crystal  space group  method  result  experimental value
Nb2PdS4  R-3m  r²SCAN+rVV10  density 5.39 g/cc; formation energy ΔEcp relative to the most competing phases 63 meV/atom; E_coh 5.38 eV/atom; electronic DOS g(EF) 0.69 per eV per atom  -
AlSi29C29N  Cm  r2SCAN meta-GGA  density 3.23 g/cc; formation energy ΔEcp relative to the most competing phases 14 meV/atom  -
NaCu3Ti4O12  Im-3  r2SCAN meta-GGA  largest atom-resolved magnetic moment 0.64 μ_B; magnitude of the spin polarisation P at the Fermi energy 0.00 %  -
CsRbSiTe3  P-1  HSE06 hybrid DFT  calculated minimum direct energy gap 1.99 eV  -
Tb6Pt4Sn3  I4/mcm  r2SCAN meta-GGA  enthalpy of formation -1.13 eV/atom  -
La2Si2O7  P-1  r2SCAN meta-GGA  V/N 14.0 Å³/atom  La2Si2O7 (P41): volume = 13.14 Å³/atom (diffraction)
MgCoGa4  Pmma  r²SCAN+rVV10  density 6.42 g/cc; formation energy ΔEcp relative to the most competing phases 16 meV/atom; E_coh 3.33 eV/atom; electronic DOS g(EF) 0.20 per eV per atom  -
Y4Ga2SiSb  Cmcm  r2SCAN meta-GGA  area-weighted mean surface energy from the Wulff construction 0.75 J m⁻²; Wulff area fraction of the main facet family 54 %; ECS flatness 1.82; elongation of the equilibrium morphology 1.08; sphericity of the equilibrium crystal shape 0.81; energy of formation of a 5 nm nanocrystal -0.750 eV/atom  -